AM05 predicts that Au3PS3 [R3c, no. 161] has a CBM effective mass of 0.44 m_0.
PBE gives ordered Sn0.125Si0.875 [I-42m, no. 121] a volume per atom of 22.0 A^3/atom.
PBEsol gives In2AlP2Sb [Imm2, no. 44] (+1.5% equibiaxial strain in (100)) a volume per atom of 27.0 A^3/atom.
MACE-MPA-0 (machine-learned potential) predicts that cubic perovskite yttrium monoaluminate has a G_H of 128.0 GPa, a VRH-averaged elastic modulus E of 314.0 GPa, an elastic tensor component C11 of 346.2 GPa, an elastic tensor component C12 of 113.6 GPa, an elastic tensor component C44 of 136.5 GPa and a VRH Poisson's ratio of 0.226.
PBE gives tetragonal barium dioxide (under uniaxial strain of -1.5% in the [110] direction) a volume per atom of 16.9 A^3/atom. In experiments on unstrained BaO2 (I4/mmm), the volume is 16.33 Å³/atom (diffraction).
PBE gives NbOsO4 [Cmmm] (remark: without LO-TO splitting) a highest optical phonon frequency at Γ of 699 cm⁻¹.
PET-OMat-S (machine-learned potential) gives RuNi3GeSi3 [Pm, no. 6] (remark: without LO-TO splitting) a highest optical phonon frequency at Γ of 436 cm⁻¹.
rev-vdW-DF2 gives CdTeMoO6 [P-421m, no. 113] a CBM effective mass of 1.55 m_0.
GFN1-xTB (tight binding) gives PbSi4C5 [R3m, no. 160] (+1.2% equibiaxial strain in (0001)) a CBM effective mass of 0.43 m_0.
PBEsol gives CoPdNi [P3m1, no. 156] (+3% equibiaxial strain in (11-20)) a lattice parameter along the a axis of 2.636 Å, a c-axis length of 6.383 Å, a calculated density of 9.931 g/cm³, an average distance from each atom to its closest neighbor of 2.477 Å, a minimum distance from Co to its nearest neighbors of 2.446 Å and a maximum distance from Co to its first-shell neighbors of 2.697 Å.
PET-OMat-S (machine-learned potential) predicts that YHfN2 [P4/mmm, no. 123] has a lowest ω_opt(Γ) (< 0 if imaginary) of 169.8 cm⁻¹.
PBEsol predicts that NaSn2As2 [R-3m, no. 166] (under uniaxial strain of +1.2% in the [1-100] direction) has a c-axis length of 27.44 Å, a calculated density of 5.346 g/cm³, an average distance from each atom to its closest neighbor of 2.761 Å, a minimum distance from Na to its nearest neighbors of 3.072 Å, a maximum distance from Na to its first-shell neighbors of 3.087 Å and an average transverse strain of -0.368 %. Experiment gives unstrained NaSn2As2 (trigonal layered, SnAs bilayers, R-3m) a = 4.004, c = 27.594 Å (hexagonal setting, powder XRD).